How well do first-principles methods describe LaAuSb2 (P4/nmm)?

Lattice constant c
- expt.: 10.472 Å (tetragonal ZrCuSi2 type, powder XRD)
- expt.: 10.432 Å (diffraction)
- calculated, B3LYP: 11 Å
- calculated, optB88-vdW: 10.52 Å
- calculated, vdW-DF3-opt2: 10.4 Å
- calculated, hybrid DFT (HSE06): 10.7 Å
- calculated, r2SCAN+D3: 10.59 Å
- calculated, DFT (r2SCAN): 10.7 Å
- calculated, SCAN: 10.46 Å
- calculated, optB86b-vdW: 10.41 Å
- calculated, DFT-PBEsol: 10.35 Å
- calculated, PBE0: 10.71 Å
- calculated, PBE+D3: 10.31 Å
- calculated, vdW-DF2: 10.74 Å
- calculated, DFT (LDA): 10.28 Å
- calculated, DFT-PBE: 10.53 Å

Lattice constant a
- expt.: 4.434 Å (tetragonal ZrCuSi2 type, powder XRD)
- calculated, DFT (LDA): 4.394 Å
- calculated, optB86b-vdW: 4.465 Å
- calculated, r2SCAN0: 4.409 Å
- calculated, DFT (r2SCAN): 4.448 Å
- calculated, revPBE: 4.507 Å
- calculated, BLYP: 4.578 Å
- calculated, RPBE: 4.518 Å
- calculated, DFT-PBEsol: 4.421 Å
- calculated, LAK: 4.538 Å
- calculated, PBE0: 4.417 Å
- calculated, hybrid DFT (HSE06): 4.42 Å
- calculated, SCAN: 4.455 Å
- calculated, DFT-PBE: 4.495 Å
- calculated, r2SCAN+D4: 4.438 Å

Superconducting temperature
- expt.: 0.64 K (in the charge-density-wave state, by resistivity, specific heat and susceptibility)
- calculated, isotropic Eliashberg theory in PBEsol: 0.8 K
- calculated, r2SCAN, by Allen and Dynes formula: 0.25 K
- calculated, r2SCAN, by McMillan's formula: 0.24 K
- calculated, anisotropic Eliashberg theory in PBEsol: 1.3 K
- calculated, PBEsol+SOC: 0.55 K
- calculated, DFT (r2SCAN): 0.21 K
- calculated, PBEsol+SOC, by Allen and Dynes formula: 0.67 K
- calculated, PBEsol+SOC, by McMillan's formula: 0.66 K